Computed values

We ran DFT (PBEsol) on AlGa$_{2}$Li$_{3}$O$_{6}$ [C2/m] and found that its a-axis lattice constant is 4.987 Å, its cell parameter along the b axis is 8.638 Å, its unit-cell parameter c is 5.064 Å, its calculated density is 4.566 g cm⁻³, its average nearest-neighbour interatomic distance is 1.985 Å and its interaxial angle β in the conventional cell is 109.2 deg. When a two-dimensional crystal of GePb$_{3}$SSe$_{2}$Te is calculated with DFT (PBE) (remark: doubtful), the valence band maximum below the vacuum level is 4.60 eV. When neutral V$_{Mg}$ (4-fold site) in Mg$_{2}$O$_{8}$Sn$_{3}$ [P6$_{3}$mc] (periodic cell with 26 atoms) is calculated with r2SCAN+D3(BJ), the net magnetic moment of the simulation cell (spin only) is 2 Bohr magnetons and the maximum spin magnetic moment on a single atom is 0.557 Bohr magnetons. We ran DFT (PBEsol) on substitutional vanadium on the W site in ordered W$_{0.5}$Mo$_{0.5}$N [P$\bar{3}$m1] (1 in every 9 substituted) and found that its energy of substitution is -1.81 eV. We ran rev-vdW-DF2 on a two-dimensional crystal of ordered Hf$_{0.25}$Zr$_{0.75}$Se$_{2}$ [P$\bar{3}$m1] (1L) and found that its valence band maximum below the vacuum level is 5.74 eV. When the (110) face of CoMoTa$_{2}$ [Fm$\bar{3}$m] (6.6 Å slab) is calculated with DFT (PBE), the E$_{vac}$ − E$_{F}$ is 4.30 eV. We ran PET-OMat-S (machine-learned potential) on a neutral Si interstitial in α-Si3N4 [P31c] (28-atom cell, Si-rich) and found that its defect formation enthalpy ΔH$_{f}$ is 5.75 eV. When Bi substituting for Sb in marcasite-type RuSb2 [Pnnm] (1 in 16) is calculated with DFT (PBEsol), the energy of substitution is 0.60 eV. When the (010) surface of HfZrTiN3 [Imm2] (6.7 Å film) is calculated with DFT (r2SCAN), the N(E) within ~0.2 eV of E$_{F}$ is 0.368 states/eV per atom. When the (111) face of L12-ordered Au$_{3}$Cu (4.6 Å slab) is calculated with DFT (r2SCAN) (remark: doubtful), the E$_{vac}$ − E$_{F}$ is 5.28 eV. We ran DFT (PBEsol) on the (010) surface of PbSO3 [P21/m] (5.3 Å film) and found that its calculated direct band gap is 3.399 eV. When the (010) face of PtSi$_{2}$Ti [Pmc2$_{1}$] (9.4 Å slab) is calculated with DFT (r2SCAN), the E$_{vac}$ − E$_{F}$ is 4.85 eV. We ran PET-OMat-S (machine-learned potential) on FeNiSi [Cmcm] (remark: not the ground state) and found that its polycrystalline shear modulus in the Voigt-Reuss-Hill approximation is 62.60 GPa, its polycrystalline Young's modulus (Hill) is 168.8 GPa and its highest zone-center phonon frequency of the computed cell is 362.8 cm^-1. We ran DFT (LDA) on a (11$\bar{2}$0)-oriented film of Li (approximately 8 Å thick, with Sc on the outermost Li sites) and found that its N(E) within ~0.2 eV of E$_{F}$ is 2.122 states/eV per atom. When a neutral C vacancy (site 4 of 5) in SnSi4C5 [Cm] (30-atom cell) is calculated with HSE06+D3(BJ) (remark: doubtful: the moment doesn't fit the electron count, so bands are partly filled on this k-mesh), the calculated widest DOS gap near the Fermi level E$_{F}$ is 1.152 eV, the calculated gap between the highest occupied and lowest unoccupied levels is 0.000 eV, the net magnetic moment of the simulation cell (spin only) is 0.999 Bohr magnetons and the maximum spin magnetic moment on a single atom is 0.211 Bohr magnetons. When the (010) face of GeSi$_{5}$ [Imm2] (hydrogen-terminated film, 11.6 Å thick) is calculated with DFT (PBEsol), the valence band maximum below the vacuum level is 4.55 eV. We ran CHGNet 0.3.0 (machine-learned potential) on the (111) face of alpha-Fe (4.9 Å slab) and found that its surface energy γ is 1.84 J/m². In experiments on Fe (Im-3m), the mean surface energy is 2.17 J/m². We ran DFT (r2SCAN) on neutral V$_{La}$ in fcc La [Fm$\bar{3}$m] (periodic cell with 36 atoms) and found that its N(E) within ~0.4 eV of E$_{F}$ is 1.579 states/eV per atom. When orthorhombic CsPbBr3 [Pnma] is calculated with AM05, the enthalpy of formation is -1.49 eV/atom. We ran DFT (PBEsol) on the (100) face of H$_{2}$KN [P4$_{2}$/ncm] (12.4 Å slab) and found that its valence band maximum below the vacuum level is 3.55 eV. When neutral Te$_{In}$ in BF$_{4}$InTe [F$\bar{4}$3m] (periodic cell with 28 atoms) is calculated with DFT (PBE) (remark: doubtful: the average over energy may be far from the value at the Fermi level itself, and can even change the other way), the N(E) within ~0.4 eV of E$_{F}$ is 0.203 states/eV per atom. We ran DFT (LDA) on a neutral S vacancy in PbSnSSe [R3m] (28-atom cell) and found that its calculated gap between the highest occupied and lowest unoccupied levels is 0.199 eV. We ran DFT (LDA) on neutral Nb$_{i}$ in NbTe$_{4}$W [P$\bar{6}$m2] (periodic cell with 24 atoms) and found that its N(E) within ~0.4 eV of E$_{F}$ is 0.477 states/eV per atom. We ran DFT (LDA) on the (110) face of zinc-blende Si$_{0.5}$Ge$_{0.5}$ (hydrogen-terminated film, 4.0 Å thick) and found that its valence band maximum below the vacuum level is 5.16 eV. We ran PBE+D3(BJ) on a two-dimensional crystal of BiS$_{3}$Sb [C2/m] (1L) and found that its directionally averaged hole effective mass (harmonic mean) is 0.602 m_e. When N$_{O}$ (site 2 of 8) in ordered Hf$_{0.25}$Ti$_{0.75}$O$_{2}$ [Cm] (4.17% N doping) is calculated with HSE06+D3(BJ) (remark: doubtful), the calculated widest DOS gap near the Fermi level E$_{F}$ is 2.220 eV. We ran DFT (PBEsol) on the (100) face of orthorhombic B$_{2}$Os [Pmmn] (4.3 Å slab) and found that its average nearest-neighbour interatomic distance is 1.878 Å, its film thickness t from the outermost nuclear positions is 2.765 Å and its minimum atomic pair distance r$_{min}$ is 1.722 Å. When CoF$_{4}$Mn [Cmmm] is calculated with DFT (PBEsol) (remark: not the ground state; without LO-TO splitting), the ω$_{max}$(Γ) is 464 cm^-1. We ran PET-MAD-S 1.6 (machine-learned potential) on AlGaF6 [R-3] and found that its bulk elastic modulus is 43 GPa. When the (110) face of face-centered cubic Pt (12.5 Å slab) is calculated with DFT (PBE), the N(E) within ~0.2 eV of E$_{F}$ is 1.787 states/eV per atom. We ran B3LYP on wurtzite InAs [P63mc] (under -3% of biaxial strain in the (0001) plane) (remark: doubtful: the run may have ended in a false, metastable or unconverged electronic or spin state) and found that its calculated widest DOS gap near the Fermi level E$_{F}$ is 0.767 eV and its calculated gap between the highest occupied and lowest unoccupied levels is 0.767 eV. In the lab, InAs (wurtzite, P63mc) shows a band gap of 0.44 eV (nanostructure, 300 K, polarized photocurrent spectroscopy). When the (110) surface of SnGeO4 [I41md] (4.7 Å film) is calculated with PBE+D3 (remark: doubtful: it includes the strain energy of another functional's geometry), the surface energy γ is 1.04 J/m².